Within PBE, orthorhombic Nb<sub>8</sub>C<sub>3</sub>N<sub>5</sub> (Pmmm) (+1.5% isotropic strain within the (001) plane) (remark: doubtful) is found to have a strain energy of 6.654 meV/atom.

Within MACE-MPA-0 (machine-learned potential), orthorhombic BaSnZr<sub>2</sub>O<sub>6</sub> (Pmm2) is found to have an atomic volume of 15.4 Å3/atom.

Within LDA, trigonal GeIn<sub>3</sub>SbS<sub>7</sub> (P3m1) is found to have a formation energy from the elements of -0.55 eV atom⁻¹.

orthorhombic ordered KCl<sub>0.5</sub>I<sub>0.5</sub> (Amm2) was studied in rev-vdW-DF2, where its density equals 2.748 g/cm^3, its mean nearest-neighbor separation equals 3.196 Å, its a equals 5.070 Å, its unit-cell edge length b equals 4.380 Å, its c equals 13.09 Å and its first-shell ⟨d⟩ at the K site equals 3.583 Å.

hexagonal WSeTe (P6<sub>3</sub>mc) (+0.75% isotropic strain within the (0001) plane) was studied in HSE06@PBE, where its theoretical band-gap energy equals 1.03 eV.

orthorhombic GaBPSb (Pmm2) was studied in LDA, where its N(E) within ~0.2 eV of E<sub>F</sub> equals 0.302 states/eV per atom and its average Fermi velocity equals 8.108 10⁵ m/s.

PdFePt3Ni3 (P-4m2) was studied in PET-OMat-S (machine-learned potential) (remark: without LO-TO splitting), where its ω<sub>max</sub>(Γ) equals 247 cm^-1.

Within PBE, trigonal HfVTiN<sub>3</sub> (P-3m1) (P-3m1 chemical order, 0% hetero-pairs) (remark: doubtful: it includes the strain energy of another functional's geometry) is found to have a formation energy from the elements of -1.45 eV atom⁻¹.

rhombohedral ordered Sn<sub>0.2</sub>Si<sub>0.8</sub>C (R3m) was studied in optB88-vdW, where its average electron effective mass equals 0.31 m₀.

Measurements on Ga0.5Al0.5N (alloy, P63mc) find an electronic permittivity of 4.4 (film, in the basal plane, infrared ellipsometry). Within PBE, trigonal ordered Ga<sub>0.5</sub>Al<sub>0.5</sub>N (P3m1) (+0.75% isotropic strain within the (11-20) plane) is found to have a lowest zone-center optical phonon frequency (negative if imaginary) of 181.5 cm^-1, an orientationally averaged electronic relative permittivity ε<sub>r</sub>,∞ of 5.202 and an orientationally averaged refractive index in the long-wavelength limit of 2.281.

Within vdW-DF-cx, BaSrFeBiO6 (F-43m) (+1% uniaxial strain along [110]) (remark: not the ground state; doubtful) is found to have a N(E) within ~0.2 eV of E<sub>F</sub> of 0.125 states/eV per atom and a spin polarization around the Fermi energy of -75.73 %.

trigonal CdSiAs<sub>2</sub> (P3m1) (constrained to the PbSiAs<sub>2</sub> lattice) was studied in RPBE, where its N(E) within ~0.2 eV of E<sub>F</sub> equals 0.313 states/eV per atom and its average Fermi velocity equals 2.771 10⁵ m/s.

In experiments on Eu4OI6 (P63mc), the volume is 34.07 Å³/atom (293 K, diffraction). Within PBE+U, hexagonal Eu<sub>4</sub>OI<sub>6</sub> (P6<sub>3</sub>mc) is found to have an atomic volume of 35.8 Å3/atom.

When YAlO3 (P63/mmc) is measured, the volume is 12.34 Å³/atom (diffraction). Within PBEsol, cubic perovskite YAlO<sub>3</sub> (Pm-3m) is found to have an atomic volume of 9.9 Å3/atom.

rhombohedral NiCoSi<sub>4</sub> (R-3m) was studied in MACE-MPA-0 (machine-learned potential), where its formation energy from the elements equals -0.44 eV atom⁻¹.

Within PBEsol, fluorite-type Al<sub>2</sub>Cu is found to have a N(E) within ~0.2 eV of E<sub>F</sub> of 0.281 states/eV per atom, an average Fermi velocity of 11.49 10⁵ m/s and an energy relative to the C2/m phase of -108.8 meV/atom.